Simulation summary

AlSc3O6 (space group R-3) / an optimally tuned hybrid / calculated electronic band gap: 7.2 eV
CuCaSr (space group Cmcm) / HSE / calculated electronic band gap: 0.0 eV
CdPb15O16 (space group Cm) / HSE06+D3 / calculated electronic band gap: 2.8 eV
Ti3MoIr (space group Cmcm) / GGA-PBEsol / calculated electronic band gap: 0.0 eV
In5P3Te3 (space group Pmm2) / HSE / calculated electronic band gap: 0.3 eV
Co2TaB2 (space group C2/m) / r²SCAN / calculated electronic band gap: 0.0 eV
SrNi4O8 (space group R-3m) / HSE / calculated electronic band gap: 1.6 eV
W23IrN48 (space group C222) / r²SCAN / calculated electronic band gap: 0.0 eV
CdAgAsO4 (space group Fdd2) / HSE / calculated electronic band gap: 2.1 eV
TaReSi (space group P-62m) / r2SCAN+rVV10 / calculated electronic band gap: 0.0 eV [experiment: TaReSi (Ima2): band gap = 0 eV (a metal, no gap)]
Cu15La16NaSb32 (space group I-42m) / r2SCAN+rVV10 / calculated electronic band gap: 0.0 eV
Sn15Zn16RuAs24N8 (space group P1) / HSE / calculated electronic band gap: 0.4 eV
orthorhombic CaGe2O5 / r2SCANh / calculated electronic band gap: 4.8 eV
Cd3Li2O4 (space group R-3m) / HSE / calculated electronic band gap: 1.9 eV
SnTi3O8 (space group P2/m) / DD-RSH-CAM with spin-orbit coupling / calculated electronic band gap: 4.3 eV
Bi2Zr4O11 (space group C2/c) / an optimally tuned hybrid with spin-orbit coupling / calculated electronic band gap: 4.5 eV
ZnTmCsTe3 (space group Cmcm) / HSE (remark: 4f levels left out) / calculated electronic band gap: 2.1 eV
GeF3 (space group Fm-3m) / r²SCAN / calculated electronic band gap: 4.3 eV
Zn2CdMg2Te5 (space group C2) / an optimally tuned hybrid with spin-orbit coupling / calculated electronic band gap: 2.9 eV
NaV3O7 (space group Pnma) / r2SCAN+U / calculated electronic band gap: 1.0 eV
Tb2PbTe4 (space group P2/m) / DD-r2SCANH (remark: 4f levels left out) / calculated electronic band gap: 1.8 eV [experiment: Tb2PbTe4 (phase not stated): band gap = 0.49 eV]
Zn7MnHf8F48 (space group R-3) / PBE0 / calculated electronic band gap: 6.6 eV
AlGaZnO4 (space group Imma) / TASK / calculated electronic band gap: 5.0 eV
Ta2InSe4 (space group P6_3/mmc) / r2SCAN+rVV10 / calculated electronic band gap: 0.0 eV